DFT results

In the lab, undoped LiO (P63/mmc) shows an optical gap of 3.0 eV (powder, 295 K, UV/Vis diffuse reflectance). We ran DFT-PBEsol on Ni substituting for Li (site 2 of 2) in hexagonal LiO (space group P63/mmc) (1 in 16) and found that its calculated largest Eg near the Fermi energy is 0.742 eV and its calculated E_LUMO − E_HOMO is 0.591 eV. When the As_N defect in monoclinic C2NH8Br (space group P2_1/m, No. 11) (1-in-4 replacement) is calculated with HSE06+D3, the lattice parameter along the a axis is 4.514 Å, the b is 6.160 Å, the c-axis length is 8.833 Å, the avg. dopant–NN distance (3 neighbors) is 1.510 Å and the ΔV/V (per-atom volumes) is 6.662 %. When a neutral Pd-on-Cu antisite in RbPdCuF5 (space group Imma) (32-atom cell, from the pure elements) is calculated with DFT-r2SCAN (remark: doubtful), the energy of formation is 1.14 eV. When the neutral Va_O defect (next to 1 V) in tetragonal HfV2WO10 (space group P4, No. 75) (28-atom supercell, referenced to the pure elements) is calculated with DFT-r2SCAN, the energy of formation is 3.62 eV. When a sheet of NbWS3Se is calculated with rev-vdW-DF2 (remark: doubtful), the work function is 5.97 eV. Measurements on bulk YTaN2O (alloy, Pnma) find a band gap of 2.1 eV (diffuse reflectance). When the (001) surface of orthorhombic YTaN2O (space group Pnma, No. 62) (11.0 Å thin film) is calculated with DFT-HSE06, the calculated direct gap Eg,dir is 3.016 eV. We ran DFT (LDA) on the neutral Vac_Hf defect (site 2 of 4) in trigonal Hf4ZrSe5Te5 (space group P3m1, No. 156) (45-atom supercell, referenced to the pure elements) (remark: doubtful: it includes the strain energy of another functional's geometry) and found that its energy of formation is 4.51 eV. When Zr2VCu3 (space group R-3m) is calculated with MVS, the total magnetic moment per atom is 0.25 Bohr magnetons per atom. We ran DFT-HSE06 on the neutral Vac_Na defect (site 2 of 2) in tetragonal Na2BeGeSe4 (space group I-4, No. 82) (32-atom supercell, referenced to the pure elements) (remark: doubtful: it includes the strain energy of another functional's geometry) and found that its energy of formation is 3.52 eV. When the (100) surface of monoclinic AgVF6 (space group C2/m, No. 12) (11.8 Å thin film) is calculated with HSEsol+SOC, the ionization energy is 8.54 eV. When the (101) surface of tetragonal La2Sb (space group P4/nmm, No. 129) (12.3 Å thin film) is calculated with HSE03, the work function is 2.53 eV. We ran r²SCAN+D3(BJ)-ATM+SOC on Ge substituting for P in KNa2Au3P2 (space group R-3m) (1 in 16) and found that its energy of substitution is 1.24 eV.